Ti4NbN5 (R-3m), +0.8% uniaxial strain along [0001]
functional: DFT (PBEsol)
volume: 9.6 Å³/atom

InKP2S7 (C2, #5)
functional: DFT (PBE)
volume: 27.4 Å³/atom
lab value: volume 24.74 Å³/atom (diffraction)

NiCoGeSi (P21, #4), uniaxially strained by -2.4% along [100]
functional: PET-OMat-S (machine-learned potential)
volume: 11.9 Å³/atom

ScGe2TaS6 (Fm-3m, #225)
functional: DFT (PBE)
volume: 22.9 Å³/atom

Ni3Rb2CsF9 (R-3m, #166)
functional: PBE+U
volume: 16.0 Å³/atom

Sr2MgWO6 (strontium magnesium tungstate) (Fm-3m, #225)
functional: DFT (PBEsol)
volume: 12.2 Å³/atom

gamma′-PdFe3N
functional: PET-OMat-S (machine-learned potential)
volume: 11.6 Å³/atom

Co4W4Si7 (I4/mmm)
functional: DFT (PBE)
volume: 12.5 Å³/atom

MoFeSi2 (P21, #4), ε_biax = +1% in the (001) plane
functional: MACE-MPA-0 (machine-learned potential)
volume: 13.2 Å³/atom

YSc3In3N7 (I4mm)
functional: DFT (PBE)
volume: 12.7 Å³/atom

NbBiBa2O6 (P4/mmm, #123), at a pressure of 5 GPa
functional: MACE-MPA-0 (machine-learned potential)
volume: 15.7 Å³/atom

Ca3NAs (Pm-3m)
functional: DFT (LDA)
volume: 20.2 Å³/atom
lab value: Ca3NAs (Pnma): volume 21.59 Å³/atom (diffraction)

PbSi5C3Ge3 (P3m1, #156), at a pressure of 8 GPa
functional: rev-vdW-DF2
volume: 14.6 Å³/atom

LiNbO3 (LN) (C2/m, #12), uniaxially strained by +1% along [010]
functional: CHGNet 0.3.0+D3(BJ) (machine-learned potential)
volume: 12.0 Å³/atom
lab value: unstrained LiNbO3 (R3c): volume 10.55 Å³/atom (diffraction)

fcc copper
functional: PET-MAD-S 1.6 (machine-learned potential)
volume: 11.5 Å³/atom
lab value: volume 11.83 Å³/atom (diffraction)

PtSeTe (P3m1), at 1 GPa
functional: vdW-DF2
remark: doubtful: it relaxed to a cell whose proportions differ from the given one's by over 8%
volume: 26.4 Å³/atom

Ge2SbGaTe5 (P3m1, #156), ε_biax = -0.75% in the (0001) plane
functional: rev-vdW-DF2
volume: 28.2 Å³/atom

Rb2PtF6 (rubidium hexafluoroplatinate(IV)) (P-3m1, #164)
functional: DFT (r2SCAN)
volume: 16.2 Å³/atom

ReMo2WS8 (Cm, #8)
functional: GFN1-xTB (tight binding)
remark: doubtful: it relaxed to a cell whose proportions differ from the given one's by over 8%
volume: 17.4 Å³/atom

Ga2In2As3Sb (R3m, #160)
functional: SevenNet-l3i5 (machine-learned potential)
volume: 28.3 Å³/atom

ZrHfSr2O6 (P4/mbm, #127), ε_biax = -2.4% in the (001) plane
functional: DFT (PBE)
volume: 13.6 Å³/atom

BiNa6SbO8 (P2, #3), ε_biax = -3% in the (100) plane
functional: DFT (PBEsol)
volume: 12.2 Å³/atom

W2HfTaN4 (Pmm2, #25), Pmm2 site ordering, fraction of unlike pairs = 22%
functional: PET-MAD-S 1.6 (machine-learned potential)
volume: 10.6 Å³/atom

SiO2 (silicon dioxide) (Fd-3m, #227)
functional: SevenNet-l3i5 (machine-learned potential)
volume: 17.3 Å³/atom
lab value: volume 15.04 Å³/atom (diffraction)